Calculated properties

* ZrGe (Pnma): r²SCAN direction-averaged coefficient of linear thermal expansion (CLTE) at 300 K 9.3 ppm/K, average linear thermal expansion coefficient between 300 and 1000 K 9.9 ppm/K, mean linear CTE at 300 K (full QHA) 9.8 ppm/K, electronic thermal expansion coefficient αel 0.1 ppm/K, mean Gruneisen coefficient γ(300 K) 1.74, (∂P/∂T)_V at 300 K 3.6 MPa/K
* 15R-SiC (R3m): r²SCAN direction-averaged coefficient of linear thermal expansion (CLTE) at 300 K 2.4 ppm/K, average linear thermal expansion coefficient between 300 and 1000 K 4.2 ppm/K, mean linear CTE at 300 K (full QHA) 2.4 ppm/K, mean Gruneisen coefficient γ(300 K) 0.75, (∂P/∂T)_V at 300 K 1.6 MPa/K, ΔVZP/V_static 0.80 % of volume; vs observed: SiC (6H, P63mc): linear thermal expansion coefficient = 4.5 10⁻⁶/K; SiC (phase not stated): Grüneisen parameter = 0.76 (300 K)
* Fe-langasite Sr3Fe3NbSi2O14: r²SCAN+U direction-averaged coefficient of linear thermal expansion (CLTE) at 300 K 6.1 ppm/K, average linear thermal expansion coefficient between 300 and 1000 K 7.3 ppm/K, mean linear CTE at 300 K (full QHA) 6.2 ppm/K, mean Gruneisen coefficient γ(300 K) 0.75, (∂P/∂T)_V at 300 K 1.7 MPa/K, ΔVZP/V_static 0.64 % of volume
* MnNiSi (Pnma): r²SCAN direction-averaged coefficient of linear thermal expansion (CLTE) at 300 K 11.8 ppm/K, average linear thermal expansion coefficient between 300 and 1000 K 13.1 ppm/K, mean linear CTE at 300 K (full QHA) 12.6 ppm/K, electronic thermal expansion coefficient αel 0.2 ppm/K, mean Gruneisen coefficient γ(300 K) 1.71, (∂P/∂T)_V at 300 K 5.2 MPa/K
* orthorhombic CaMgGeO4 (Pnma, #62): r²SCAN direction-averaged coefficient of linear thermal expansion (CLTE) at 300 K 9.4 ppm/K, average linear thermal expansion coefficient between 300 and 1000 K 11.0 ppm/K, mean linear CTE at 300 K (full QHA) 9.7 ppm/K, mean Gruneisen coefficient γ(300 K) 1.16, (∂P/∂T)_V at 300 K 2.8 MPa/K, ΔVZP/V_static 0.88 % of volume
* V (Im-3m): r²SCAN direction-averaged coefficient of linear thermal expansion (CLTE) at 300 K 8.5 ppm/K, average linear thermal expansion coefficient between 300 and 1000 K 9.2 ppm/K, mean linear CTE at 300 K (full QHA) 8.8 ppm/K, electronic thermal expansion coefficient αel 0.3 ppm/K, mean Gruneisen coefficient γ(300 K) 1.59, (∂P/∂T)_V at 300 K 4.8 MPa/K; vs observed: linear thermal expansion coefficient = 8.3 10⁻⁶/K (286 to 373 K), Grüneisen parameter = 1.29
* chalcopyrite ZnSnP2 (I-42d): r²SCAN direction-averaged coefficient of linear thermal expansion (CLTE) at 300 K 6.2 ppm/K, average linear thermal expansion coefficient between 300 and 1000 K 7.0 ppm/K, mean linear CTE at 300 K (full QHA) 6.4 ppm/K, mean Gruneisen coefficient γ(300 K) 0.82, (∂P/∂T)_V at 300 K 1.3 MPa/K, ΔVZP/V_static 0.46 % of volume
* cubic Ca6Al7O16 (I-43d, #220): r²SCAN direction-averaged coefficient of linear thermal expansion (CLTE) at 300 K 5.4 ppm/K, average linear thermal expansion coefficient between 300 and 1000 K 6.9 ppm/K, mean linear CTE at 300 K (full QHA) 5.5 ppm/K, mean Gruneisen coefficient γ(300 K) 0.82, (∂P/∂T)_V at 300 K 1.7 MPa/K, ΔVZP/V_static 0.75 % of volume
* α-Ti (P63/mmc, #194): r²SCAN direction-averaged coefficient of linear thermal expansion (CLTE) at 300 K 7.3 ppm/K, average linear thermal expansion coefficient between 300 and 1000 K 7.9 ppm/K, mean linear CTE at 300 K (full QHA) 7.4 ppm/K, electronic thermal expansion coefficient αel 0.2 ppm/K, mean Gruneisen coefficient γ(300 K) 1.10, (∂P/∂T)_V at 300 K 2.5 MPa/K; vs observed: linear thermal expansion coefficient = 8.9 10⁻⁶/K (hcp, 293 to 473 K), Grüneisen parameter = 1.18
* L12 TiAl3 (Pm-3m, #221): r²SCAN direction-averaged coefficient of linear thermal expansion (CLTE) at 300 K 11.1 ppm/K, average linear thermal expansion coefficient between 300 and 1000 K 12.3 ppm/K, mean linear CTE at 300 K (full QHA) 11.6 ppm/K, electronic thermal expansion coefficient αel 0.1 ppm/K, mean Gruneisen coefficient γ(300 K) 1.59, (∂P/∂T)_V at 300 K 3.8 MPa/K; vs observed: TiAl3 (I4/mmm): linear thermal expansion coefficient = 10.65 10⁻⁶/K (293 to 1143 K)
* 2H-Ag: r²SCAN direction-averaged coefficient of linear thermal expansion (CLTE) at 300 K 20.0 ppm/K, mean linear CTE at 300 K (full QHA) 24.0 ppm/K, mean Gruneisen coefficient γ(300 K) 2.60, (∂P/∂T)_V at 300 K 6.1 MPa/K, ΔVZP/V_static 0.47 % of volume, V(300 K) 17.65 Å^3/atom; vs observed: volume = 17.81 Å³/atom (diffraction); Ag (fcc, Fm-3m): linear thermal expansion coefficient = 18.9 10⁻⁶/K, Grüneisen parameter = 2.4 (298 K, from expansion, compressibility and heat capacity)
* scheelite-type LuVO4 (I41/a, #88): r²SCAN direction-averaged coefficient of linear thermal expansion (CLTE) at 300 K 6.7 ppm/K, average linear thermal expansion coefficient between 300 and 1000 K 7.8 ppm/K, mean linear CTE at 300 K (full QHA) 6.9 ppm/K, mean Gruneisen coefficient γ(300 K) 1.20, (∂P/∂T)_V at 300 K 3.2 MPa/K, ΔVZP/V_static 0.60 % of volume; vs observed: LuVO4 (zircon, I41/amd): linear thermal expansion coefficient = 6.34 10⁻⁶/K (298 to 1273 K, average over axes, high-temperature XRD)